Calculated properties

When Sm3YO4Br4 (I4mm) is calculated with hybrid DFT (HSE06) (remark: doubtful: it relaxed to a cell whose proportions differ from the given one's by over 8%), the cell volume per atom is 22.9 A^3/atom.
We ran DFT (PBEsol) on TaNb2Mo5 (I4/mmm) (-1% biaxial strain in the (001) plane) and found that its cell volume per atom is 15.9 A^3/atom.
We ran DFT (r2SCAN) on Al6P5As (C222) and found that its cell volume per atom is 20.9 A^3/atom.
We ran DFT-LDA on HgTeSe2 (C2/m) (remark: doubtful: it relaxed to a cell whose proportions differ from the given one's by over 8%) and found that its cell volume per atom is 25.6 A^3/atom.
We ran DFT (r2SCAN) on Li5HF4 (R-3m) (+1% biaxial strain in the (0001) plane) and found that its cell volume per atom is 8.1 A^3/atom.
When Mn4C5 (I4/m) is calculated with MACE-MPA-0 (machine-learned potential), the cell volume per atom is 8.3 A^3/atom.
We ran DFT (PBEsol) on FeAs2 (Pnnm) and found that its cell volume per atom is 14.7 A^3/atom. Experiment gives it a volume of 15.24 Å³/atom (diffraction).
We ran DFT (r2SCAN) on In3AlSb4 (I-42m) and found that its cell volume per atom is 33.6 A^3/atom.
When Pt8Ni2ZnHg (I4/mmm) is calculated with MACE-MPA-0 (machine-learned potential), the cell volume per atom is 15.1 A^3/atom.
When ScNb2Zn (P4/mmm) is calculated with DFT (r2SCAN), the cell volume per atom is 17.9 A^3/atom.
When In4NPSbAs (I-4) is calculated with DFT-LDA, the cell volume per atom is 24.0 A^3/atom.
When Rb2TlRhF6 (Fm-3m) is calculated with hybrid DFT (HSE06), the cell volume per atom is 19.4 A^3/atom.
We ran DFT (r2SCAN) on Th4N4BrCl3 (I4mm) and found that its cell volume per atom is 20.0 A^3/atom.
We ran DFT-LDA on Pd2AgAl (P4/mmm) and found that its cell volume per atom is 14.3 A^3/atom.
We ran r2SCAN+rVV10 on Sr2AlO3H (I4mm) (at 12 GPa) and found that its cell volume per atom is 11.7 A^3/atom.
We ran hybrid DFT (HSE06) on RuSn (Pm-3m) and found that its cell volume per atom is 16.3 A^3/atom.